Simulation summary

Compound	Symmetry	Case	expt.	Theory	Remark	Result
LiBr	#225	on the lattice of LiCl	unstrained LiBr (NaCl structure, Fm-3m): electronic permittivity = 3.16 (290 K); unstrained LiBr (cubic, Fm-3m): refractive index = 1.784 (at 589 nm)	GGA-PBEsol	-	mean electronic relative permittivity 3.988; long-wavelength refractive index (mean over directions) 1.997; birefringence (extraordinary less ordinary index) 0.000
CdZnS2	P3m1	+4.5% biaxial strain in the (0001) plane, other dimensions held	-	GGA-PBE	doubtful	mean electronic relative permittivity 6.263; long-wavelength refractive index (mean over directions) 2.503
wurtzite CdS	#186	+1.5% biaxial strain in the (0001) plane, other dimensions held	unstrained CdS (P63mc): refractive index = 2.44 (single crystal, at 633 nm, light polarisation listed as parallel, [100] acoustic wave); unstrained CdS (hexagonal, P63mc): electronic permittivity = 5.3 (298 K)	GGA-PBE	doubtful	mean electronic relative permittivity 6.274; long-wavelength refractive index (mean over directions) 2.505
Hf3SSe5	P3m1	-	-	PBE+D3(BJ)	doubtful	mean electronic relative permittivity 12.33; long-wavelength refractive index (mean over directions) 3.511
rock-salt GaN	Fm-3m	-	GaN (P63mc): electronic permittivity = 5.3	GGA-PBE	-	mean electronic relative permittivity 8.482
Li2Pb2Mg2O5	#164	-	-	GGA-PBE	doubtful	mean electronic relative permittivity 8.145
AlTaC2	P63mc	-	-	GGA-PBEsol	doubtful	mean electronic relative permittivity 13.52
HfTiO4	#141	on the lattice of HfSiO4	HfTiO4 (orthorhombic, Pbcn): refractive index = 2.08 (film, at 550 nm, as deposited, XPS Hf:Ti 0.48:0.52)	PBE+D3(BJ)-ATM	-	mean electronic relative permittivity 4.953; long-wavelength refractive index (mean over directions) 2.226; birefringence (extraordinary less ordinary index) 0.167
zinc blende AlSb	-	-	electronic permittivity = 10.24 (300 K), refractive index = 3.2 (298 K)	PBE+D3	-	mean electronic relative permittivity 11.85; long-wavelength refractive index (mean over directions) 3.442; birefringence (extraordinary less ordinary index) 0.000
GaAlP2	#115	-2.4% biaxial strain in the (100) plane, other dimensions held	-	GGA-PBEsol	doubtful	mean electronic relative permittivity 9.337; long-wavelength refractive index (mean over directions) 3.056
TiO2	#62	-	TiO2 (phase not stated): refractive index = 2.71 (average index); TiO2 (rutile, P42/mnm): electronic permittivity = 7.3 (square of refractive index)	GGA-PBEsol	-	mean electronic relative permittivity 4.349; long-wavelength refractive index (mean over directions) 2.086
HgZn3S4	#156	-	-	GGA-PBEsol	doubtful	mean electronic relative permittivity 6.989; long-wavelength refractive index (mean over directions) 2.644
Mg2CdZnO4	#156	+1.2% biaxial strain in the (11-20) plane	-	GGA-PBE	doubtful	mean electronic relative permittivity 4.407; long-wavelength refractive index (mean over directions) 2.099
Al3P2Sb	#156	-	-	GGA-PBE	doubtful	mean electronic relative permittivity 9.609; long-wavelength refractive index (mean over directions) 3.100
sphalerite ZnTe	-	-0.75% biaxial strain in the (001) plane	unstrained ZnTe (sphalerite, F-43m): electronic permittivity = 7.28	GGA-PBE	doubtful	mean electronic relative permittivity 9.186
Ga3InN4	#12	-	-	GGA-PBE	doubtful	mean electronic relative permittivity 9.643; long-wavelength refractive index (mean over directions) 3.105
HfSiC2	#156	+0.75% shear strain between [1-100] and [0001]	-	GGA-PBE	doubtful	mean electronic relative permittivity 11.30; long-wavelength refractive index (mean over directions) 3.362
SnF2	Fm-3m	-	-	GGA-PBEsol	-	mean electronic relative permittivity 3.872; long-wavelength refractive index (mean over directions) 1.968; birefringence (extraordinary less ordinary index) 0.000
6H-SiC	#186	-	electronic permittivity = 6.52 (6H), refractive index = 2.6 (6H, visible range), size of the birefringence = 0.043 (6-layer polytype, at 589 nm, Thibault's sodium-light value)	PBE+D3(BJ)	-	mean electronic relative permittivity 7.071; long-wavelength refractive index (mean over directions) 2.659; birefringence (extraordinary less ordinary index) 0.045
YScInN3	P3m1	+3% biaxial strain in the (0001) plane, other dimensions held	-	r²SCAN	-	mean electronic relative permittivity 8.569
SnSSe	P-3m1	-1.6% biaxial strain in the (0001) plane	-	PBE+D3(BJ)	doubtful	mean electronic relative permittivity 9.942
Tl3AsSe2S	#8	+1.6% uniaxial strain along [001], other dimensions held	-	GGA-PBE	doubtful	mean electronic relative permittivity 9.318; long-wavelength refractive index (mean over directions) 3.053
zinc blende BP	-	-	electronic permittivity = 8.2 (zinc-blende), refractive index = 3 (at 632.8 nm, 298 K, Brewster angle)	PBE+D4	-	mean electronic relative permittivity 9.191; long-wavelength refractive index (mean over directions) 3.032; birefringence (extraordinary less ordinary index) 0.000
α-CsCl	Pm-3m	-	electronic permittivity = 2.6 (CsCl type, infrared reflectivity oscillator fit), refractive index = 1.6418 (cubic, at 589 nm, 298 K)	PBE+D3(BJ)	-	mean electronic relative permittivity 2.830; long-wavelength refractive index (mean over directions) 1.682; birefringence (extraordinary less ordinary index) 0.000